At the DFT (r2SCAN) level, BaLaNbO5 (P21/c) shows an energy of formation of -3.33 eV/atom.
At the revTPSS level, TaReB (Pmma) shows an energy of formation of -0.63 eV/atom.
According to DFT (r2SCAN), monoclinic Ge₂O₆Ta (P2₁/c) has an energy of formation of -2.22 eV/atom.
According to r2SCAN+U, orthorhombic Ni₃O₅Zr (Cmcm) has an energy of formation of -2.03 eV/atom.
At the r2SCAN+rVV10 level, AgZnInSe3 (Cm) shows an energy of formation of -0.59 eV/atom.
At the DFT (r2SCAN) level, SrSb2Te4 (I4/mmm) shows an energy of formation of -0.54 eV/atom.
According to r2SCAN+rVV10, rock salt stannous telluride (Fm3̄m) has an energy of formation of -0.28 eV/atom. As measured, it has a formation enthalpy of -60.6 kJ/mol (give or take 0.043, at 298 K, by mass spectrometry of the vapour).
At the DFT (r2SCAN) level, tetragonal AlN₃Ti₂ (P4/mmm) shows an energy of formation of -1.65 eV/atom.
According to r2SCAN+rVV10, triclinic ordered CuTe₀.₂S₀.₈ (P1̄) has an energy of formation of -0.24 eV/atom.
According to DFT (r2SCAN), Zr4Ti3TaMn12Ni4 (R3) has an energy of formation of -0.18 eV/atom.
According to r2SCAN+U, rhombohedral AlB₂O₆V (R3̄) has an energy of formation of -2.84 eV/atom.
According to DFT (r2SCAN), orthorhombic Au₂O₅Ru (Cmmm) has an energy of formation of -0.49 eV/atom.
At the DFT (r2SCAN) level, tetragonal caesium perchlorate (P4/nmm) shows an energy of formation of -0.73 eV/atom. In experiments on CsClO4 (rhomb, Pnma), the formation enthalpy is -437.2 kJ/mol (298 K).
At the r2SCAN+U level, triclinic NiO₅Zr₂ (P1̄) shows an energy of formation of -3.13 eV/atom.
According to r2SCAN+rVV10, monoclinic AsSbSe₄ (C2/m) has an energy of formation of -0.14 eV/atom.
According to DFT (r2SCAN), triclinic AuF₆HfIn (P1̄) (spin polarization neglected) has an energy of formation of -3.07 eV/atom.
According to DFT (r2SCAN), monoclinic Sn₂SrZn₂ (P2₁/m) has an energy of formation of -0.40 eV/atom.
According to r2SCAN+U, orthorhombic Co₂O₄Ru (Imma) has an energy of formation of -1.25 eV/atom.
At the r2SCAN+rVV10 level, tetragonal GeMoNb₂O₁₀ (P4̄) shows an energy of formation of -2.40 eV/atom.
According to DFT (r2SCAN), monoclinic K₂Mg₂O₆Te (C2/m) has an energy of formation of -2.10 eV/atom.
According to r2SCAN+U, orthorhombic CaNiO₅Y₂ (Pnma) has an energy of formation of -3.11 eV/atom.
According to hybrid DFT (HSE06), NiAl2GeO6 (R3) has an energy of formation of -2.36 eV/atom.
At the DFT (r2SCAN) level, monoclinic Cu₂InLaO₅ (Pc) shows an energy of formation of -1.83 eV/atom.
According to r2SCAN+rVV10, Zn2AuSbO6 (Ibca) has an energy of formation of -1.26 eV/atom.
At the r2SCAN+U level, cubic Cs₈Cu₆F₁₈Re (Fm3̄m) shows an energy of formation of -2.19 eV/atom.
According to DFT (r2SCAN), monoclinic CaS₆Ta₂ (P2₁/c) (spin polarization neglected) has an energy of formation of -1.35 eV/atom.
According to DFT (r2SCAN), monoclinic thorium(IV) carbide (C2/m) has an energy of formation of -0.43 eV/atom. In the lab, ThC (NaCl type, Fm-3m) shows a formation enthalpy of -125 kJ/mol.
At the DFT (r2SCAN) level, Ba3Cu2O5 (Cmcm) shows an energy of formation of -2.06 eV/atom.
According to DFT (r2SCAN), monoclinic BaIn₂Se₆Zr (P2₁/c) has an energy of formation of -1.31 eV/atom.
At the r2SCAN+rVV10 level, ZrWMoO7 (P21) shows an energy of formation of -2.69 eV/atom.
At the DFT (r2SCAN) level, orthorhombic AlBCo (Pmmm) shows an energy of formation of -0.23 eV/atom.
According to r2SCAN+U, monoclinic La₂MnO₆Sr (P2₁) has an energy of formation of -3.13 eV/atom.